At the PET-MAD-S 1.6 (machine-learned potential) level, cubic aluminium antimonide (+2% uniaxial strain along [110]) shows a volume of 29.8 Å³ per atom. Experiment gives unstrained AlSb (F-43m) a volume of 28.86 Å³/atom (diffraction).
According to HSE06, GaMg₄Zn₃ (P4/mmm) has a volume of 18.4 Å³ per atom.
According to MACE-MPA-0 (machine-learned potential), GaNiY (P-6m2) has a formation energy of -0.61 eV per atom.
According to r2SCAN, AlB2-type chromium diboride (+1.5% biaxial strain in the (11-20) plane) has a strain normal to the (11-20) plane of -0.528 %.
At the r2SCAN level, alpha-titanium (P6₃/mmc) (+3% shear strain between [11-20] and [1-100]) shows a mean distance to the nearest neighbour of 2.858 Å, a shortest distance from Ti to its first shell of neighbours of 2.858 Å and a longest distance from Ti to its first shell of neighbours of 2.974 Å.
At the PBEsol0 level, cinnabar-type mercury monoxide shows a calculated band gap of 2.88 eV. Experiment gives HgO (Pnma) a band gap of 2.2 eV.
At the mBJ level, Cs2PbSe2O8 (R-3m) (remark: doubtful) shows an electron effective mass of 0.73 electron masses.
At the HSE06 level, PtNi5 (P-6m2) (remark: doubtful: the cell isn't fully relaxed) shows a magnetic moment of 0.89 μB per atom.
At the MACE-MPA-0 (machine-learned potential) level, Al₂InNP₂ (I-4m2) shows a volume of 18.1 Å³ per atom.
According to HSE06, Ba₂GeMg₃ (R-3m) has an elastic constant C33 of 48.34 GPa, an elastic constant C44 of 18.02 GPa, a Poisson's ratio (Hill average) of 0.248, a longitudinal speed of sound in a polycrystal of 3.667 km/s, a transverse speed of sound in a polycrystal of 2.122 km/s and an elastic Debye temperature of 225.3 K.
According to r2SCAN, As₃CdMgSbSn₂ (Cm) has a mean distance from the Mg site to its 4 nearest neighbours of 2.645 Å.
According to AM05, As₂LaPd₂ (I4/mmm) has a density of states within about 0.2 eV of the Fermi level of 0.326 states/eV per atom.